Calculated properties

Crystal  Symmetry  System  observed  Functional  Result
ThCr2B6  Immm  -  -  r²SCAN  B0 254 GPa
MnMgBi2O6  R3, no. 146  -  -  r2SCAN+U  frequency of the lowest-lying optic mode at the zone centre 80 cm-1
CoTi2O10P2  P21/c, no. 14  -  -  r2SCAN+U  theoretical E_gap 3.1 eV
ordered MgSn0.5Ge0.5P2  I-4, no. 82  temperature: 300  -  HSE06  phonon thermal conductivity along c at room temperature from Boltzmann transport calculations with the HSE06 hybrid functional 20.08 W/m-K
Bi3Pd2Sr3  Cmcm, no. 63  -  -  r2SCAN+rVV10  crystal density 8.03 g/cm3; energy relative to competing phases 7 meV per atom; cohesive energy per atom 3.67 eV per atom; electronic density of states at the Fermi level N(EF) 0.32 per eV per atom
CoCu2TeO6  I212121, no. 24  -  -  r2SCAN+U+rVV10  B0 171 GPa
RhZr4Si  Cmmm, no. 65  -  -  r²SCAN  B0 133 GPa
Sb4P6Se18  P21/c, no. 14  -  -  AMSET (on r2SCAN's bands)  μe in the photodiode 6.3 cm2/V·s; mobility μp of holes in the photodiode material 2.6 cm2/V·s
OsNiBaO6  P312, no. 149  -  -  r²SCAN  shear modulus of elasticity 28 GPa; modulus of elasticity 76 GPa
UB12  Fm-3m, no. 225  -  bulk modulus 249 GPa  r²SCAN  B0 234 GPa
kesterite-type SnZnCu2Se4  -  -  -  r²SCAN  B0 64 GPa
ZnSm5  C2/m, no. 12  -  -  r²SCAN  300 K resistivity of 8-nm-wide square nanowires from r2SCAN, corrected for spin-orbit interaction where applicable 123.3 μΩ·cm; Drude relaxation time at room temperature 4.62 fs; electrical resistivity due to phonon scattering at 77 K in the Ziman approximation, using r2SCAN with any correction for spin-orbit interaction 28.39 μΩ·cm; ħω_p (r²SCAN) 2.91 eV; (1/ρ)(dρ/dT) of the phonon-limited resistivity at room temperature in r2SCAN with any SOC correction 0.340 % per K; resistivity along the most resistive direction divided by that along the least resistive (r²SCAN, any spin-orbit correction included) 1.30